Calculated properties

LaLuF6 (P2/m); DFT (r2SCAN); lowest Γ-point phonon frequency excluding acoustic modes (imaginary reported as negative): -70.95 cm⁻¹; average electronic part of the relative permittivity: 2.341; mean long-wavelength refractive index: 1.530
Al5NP4 (Imm2); DFT (PBE); heat of formation: -0.7 eV/atom
ScSi2NbO8 (I-4m2), +1.2% biaxial strain in the (001) plane; DFT (PBE) (remark: doubtful); hole effective mass mh* harmonically averaged over directions: 2.285 mₑ
CdZnO2 (P3m1); B3LYP; theoretical direct band gap: 1.534 eV
wurtzite cadmium selenide (P63mc); DFT (r2SCAN); theoretical direct band gap: 1.230 eV [measured: band gap 1.73 eV (wurtzite, at Γ)]
magnesium metasilicate (R32), +2.4% uniaxial strain along [1-100], other dimensions held; MACE-MPA-0+D3(BJ) (machine-learned potential); strain energy per atom: 5.554 meV/atom; uniaxial normal stress (compression negative): 8.250 GPa
GdNi5 (P6/mmm), +3% uniaxial strain along [11-20]; MACE-MPA-0 (machine-learned potential); average volume per atom: 14 A^3/atom [measured: unstrained GdNi5 (P6/mmm): volume 13.79 Å³/atom (diffraction)]
NaLaHf2O6 (P4/mmm); TPSS (remark: doubtful); average electron effective mass: 0.61 mₑ
CdCl2-type nickel(II) chloride (R-3m), at 1.5 GPa; DFT (PBEsol); largest atomic spin magnetic moment: 1.447 μ_B [measured: NiCl2 (R-3m) at ambient pressure: ordered moment 2.11 μB (for Ni)]
Pt2Ru2GeSi3 (Pm), -1.5% biaxial strain in the (001) plane; DFT (PBEsol); strain energy per atom: 6.286 meV/atom; ⟨σ∥⟩ (tension positive): -4.982 GPa
hcp Re (P63/mmc), -0.75% biaxial strain in the (0001) plane; DFT (PBEsol); DOS near EF (about ±0.2 eV): 0.752 states/eV per atom; strain energy per atom: 4.070 meV/atom; ⟨σ∥⟩ (tension positive): -6.370 GPa
RbZnCO3F (P-6m2); DFT (r2SCAN); theoretical direct band gap: 1.684 eV